Formula & Symmetry & Case & lab value & Theory & Remark & Result \\
\hline
Cu2Ga2Te3Se & C2, No. 5 & - & - & r²SCAN+rVV10 & - & shear modulus 29 GPa; Young's modulus 75 GPa \\
Sr2MgTaO5F & Cm & (310) surface & - & DFT (r2SCAN) & - & surface energy 1.17 J/m2 \\
NiCu11Ge4 & P21/m & (001) surface & - & DFT (r2SCAN) & on the NiCuGe2 side of (001), next to Ni & barrier to splitting adsorbed H2 in r2SCAN 0.29 eV; transition-state energy for splitting H2 in r2SCAN -0.07 eV \\
Sc2Ti2C3 & C2/m & - & - & DFT (r2SCAN) & - & density 4.05 g/cm³; energy above competing phases 50 meV/atom; cohesive energy 6.51 eV/atom; states at Fermi level 0.43 per eV per atom \\
Ca12Ga8Al3Si12AsN36 & P1 & B on Si's site & - & r²SCAN, against HSE06's band edges & - & defect's donor level, below the conduction-band bottom 1.55 eV; defect's deepest level, from the nearer band edge 1.55 eV; defect's acceptor level, above the valence-band top 2.01 eV \\
LiNiIrSi & F-43m & - & - & DFT (r2SCAN) & - & net moment 0.00 μB/atom \\
GaAlTe2 & Cm, No. 8 & - & - & an optimally tuned hybrid (PBE-based, with a spin-orbit correction) & - & theoretical excess of the least direct gap over the band gap, by the optimally tuned hybrid 0.07 eV \\
Mg15BeSnSi15As24P8(110) surface & P1, No. 1 & - & - & DFT (r2SCAN) & may be polar & surface energy 0.80 J/m2 \\
In2(CN2)3(11-20) surface & R-3c, No. 167 & - & - & r²SCAN+rVV10 & - & surface energy 0.72 J/m2 \\
La3BC2O & Cmcm & (010) surface & - & DFT (r2SCAN) & - & surface energy 0.83 J/m2 \\
PdReN2 & P63/mmc & - & - & DFT (r2SCAN) & - & volume 11.1 Å³/atom \\
Cu2SiO3 & P212121, No. 19 & - & - & hybrid DFT (HSE06) & - & theoretical band gap 3.40 eV \\
W7Te12S14 & P3 & - & - & DFT (r2SCAN) & - & volume 26.6 Å³/atom \\
Fe6CoAu2 & P4/nmm, No. 129 & - & - & DFT (r2SCAN) & - & density 11.20 g/cm³; energy above competing phases 10 meV/atom; cohesive energy 4.45 eV/atom; states at Fermi level 0.39 per eV per atom \\
Al3TaN4(10-12) surface & P63/mmc, No. 194 & - & - & DFT (r2SCAN) & - & surface energy 2.47 J/m2 \\
GaSiTe(10-11) surface & P63mc, No. 186 & - & - & r²SCAN+D4 & may be polar & surface energy 0.88 J/m2 \\
ThTi2O6 & P-31m, No. 162 & - & ThTi2O6 (C2/m): formation enthalpy = -3097 kJ/mol, or -3.566 eV/atom (298 K, oxide melt drop solution calorimetry) & DFT (r2SCAN) & - & energy of formation -3.60 eV/atom \\
SnSi9 & C2/m, No. 12 & - & - & DFT (r2SCAN) & - & energy of formation 0.05 eV/atom \\
Zr6In4C3H2 & R3m & - & - & DFT (r2SCAN) & - & volume 16.8 Å³/atom \\
Zn2Sn2AsP3(31-1) surface & C2, No. 5 & - & - & DFT (r2SCAN) & may be polar & surface energy 0.90 J/m2 \\
Rb2CaSnO4 & I-4 & (100) surface & - & r²SCAN+rVV10 & about 1.1 eV less on a face of like energy; a learned potential puts a cut that couldn't be used 0.06 J/m² lower & semilocal electron affinity 3.12 eV; semilocal ionisation energy 6.42 eV \\
LiNd3CuTi(SO4)4(TeO3)4 & P1, No. 1 & - & - & r²SCAN+U & 4f levels left out & theoretical band gap 2.51 eV \\
CsHf2Zr2N5 & R-3m, No. 166 & - & - & r²SCAN+rVV10 & - & volume 13.8 Å³/atom \\
Ag(111) surface & - & - & Ag (Fm-3m): mean surface energy = 1.1 J/m² & DFT (r2SCAN) & - & surface energy 0.91 J/m2 \\
Hf2Zr5B4N4 & R3m & (10-11) surface & - & DFT (r2SCAN) & - & surface energy 2.58 J/m2 \\
cubic SrMnO3 & - & - & ordered moment = 2.6 μB (cubic, for Mn, 77 K) & DFT (r2SCAN) & - & largest atomic moment 2.39 μB; magnetisation 0.00 T; lead of parallel spins over the best other order -101 meV per magnetic atom \\
V3Mn5Si16(011) surface & P21/m, No. 11 & - & - & DFT (r2SCAN) & - & surface energy 1.98 J/m2 \\
Ni2Cu2Zn3 & I4/mmm, No. 139 & - & - & DFT (r2SCAN) & - & energy of formation -0.17 eV/atom \\
CsPb30Se30Br(02-21) surface & R-3, No. 148 & - & - & DFT (r2SCAN) & - & surface energy 0.25 J/m2 \\
Gd2GaTaO7 & Imma, No. 74 & face: (0 0 1) & - & a learned potential, on slabs that it relaxed and DFT didn't & - & mean surface energy of the equilibrium shape, from slabs that a learned potential relaxed and DFT didn't 1.39 J/m²; share of the equilibrium shape on its main form of face, from slabs that a learned potential relaxed and DFT didn't 38 %; flatness of the equilibrium shape, from slabs that a learned potential relaxed and DFT didn't 1.12; elongation of the equilibrium shape, from slabs that a learned potential relaxed and DFT didn't 1.04; sphericity of the equilibrium shape, from slabs that a learned potential relaxed and DFT didn't 0.91; share of the equilibrium shape on {001}, from slabs that a learned potential relaxed and DFT didn't 0.00 % \\
CsAg7Bi8F32(010) surface & Cm, No. 8 & - & - & DFT (r2SCAN) & - & surface energy 0.48 J/m2 \\
CdRhO3 & R-3, No. 148 & - & - & DFT (r2SCAN) & - & largest atomic moment 0.46 μB; magnetisation 0.19 T; size of the spin polarisation at Fermi level 61 %; lead of parallel spins over the best other order 5 meV per magnetic atom \\